Ta2Mn3Al in Cmmm, +2.4% biaxial strain in the (001) plane by PBEsol → volume per atom 14 A^3/atom
intermetallic OsRhPtNi in Pmmm, (010) plane strained biaxially by +1.2% by HSE06 → density of states N(E) averaged over approximately EF ± 0.2 eV 0.802 states/eV per atom, average electron speed at the Fermi level 6.190 10⁵ m/s
Sr2SnSb2 in Cmc21 by r2SCAN → Debye temperature from elastic constants 172.2 K
intermetallic Zn2ScPd3 in P4/mmm by PBEsol → formation enthalpy -0.7 eV/atom
SnB2O3F2 in P31m by PBEsol → incompressibility 65 GPa
anti-rutile Ti2N, uniaxial strain ε = -4.5% along [001] by AM05 → density of states N(E) averaged over approximately EF ± 0.2 eV 0.477 states/eV per atom, E_strain 35.20 meV per atom, uniaxial tensile stress (negative in compression) -21.18 GPa
C22H10Cl4N2 in P-1, under 3 GPa by r²SCAN+D3(BJ) → volume per atom 10 A^3/atom [lab value: C22H10Cl4N2 (P-1) at ambient pressure: volume = 12.57 Å³/atom (174 K, diffraction)]
intermetallic CoNi3 in P4/nmm by HSE06 (remark: doubtful: the cell isn't fully relaxed) → density of states N(E) averaged over approximately EF ± 0.2 eV 0.492 states/eV per atom, electron spin polarization in an energy window around EF -50.61 %, maximum site-projected spin moment 2.086 Bohr magnetons [lab value: CoNi3 (alloy, Fm-3m): ordered moment = 1.9 μB (for Co, neutron diffuse scattering)]
NpBr4 (neptunium bromide) in I4_1/amd by PBEsol+U → net magnetization 0.6 Bohr magnetons per atom
L12 Fe3Ge, uniaxial strain ε = +1% along [001] by r2SCAN → density of states N(E) averaged over approximately EF ± 0.2 eV 0.393 states/eV per atom, average electron speed at the Fermi level 5.337 10⁵ m/s, electron spin polarization in an energy window around EF 7.92 %, maximum site-projected spin moment 2.726 Bohr magnetons [lab value: unstrained Fe3Ge (Pm-3m): ordered moment = 2.2 μB (for Fe, magnetization and Mossbauer spectroscopy)]
intermetallic BaRu3Cu2 in P6/mmm by HSE06 → volume per atom 17 A^3/atom
Mg2MoO5 (magnesium molybdenum oxide) in Cmcm by r2SCAN → ρ 3.949 g/cm³, mean nearest-neighbour (NN) spacing 1.926 Å, lattice parameter a 3.827 Å, unit-cell edge length b 9.966 Å, lattice parameter c 9.901 Å, average Mo-site bond length (6 nearest neighbors) 1.922 Å